| Crystal | Space group | Functional | Bulk elastic modulus [GPa] | experiment |
|---|---|---|---|---|
| tetragonal Y$_2$PbO | P4/nmm | r2SCAN meta-GGA | 83 | - |
| orthorhombic Y$_2$IrGe | Amm2 | r2SCAN meta-GGA | 101 | - |
| orthorhombic K$_3$InSb$_2$ | Ibam | r2SCAN+rVV10 | 14 | - |
| WC-type NbN | P-6m2 | r2SCAN+rVV10 | 338 | NbN (hexagonal epsilon-NbN, P63/mmc): bulk modulus 373.3 GPa (ceramic, 300 K, ultrasonic interferometry) |
| monoclinic Sr$_7$Mg$_{16}$RhP$_{16}$ | Cm | DFT (PBEsol) | 54 | - |
| orthorhombic V$_3$C$_2$ | Cmcm | r2SCAN meta-GGA | 288 | - |
| double perovskite Y₂NiRuO₆ | - | r2SCAN meta-GGA | 191 | - |
| monoclinic Mn$_4$Co$_5$Ga | C2/m | r2SCAN meta-GGA | 200 | - |
| rhombohedral CdNiFe$_4$O$_8$ | R3m | r2SCAN+U | 179 | - |
| rhombohedral Ac$_2$TeSe | R$\bar{3}$m | r2SCAN+rVV10 | 62 | - |
| Cu8Si | I4/mmm | r2SCAN meta-GGA | 166 | - |
| PbGe(BO3)2 | R-3 | r2SCAN+rVV10 | 141 | - |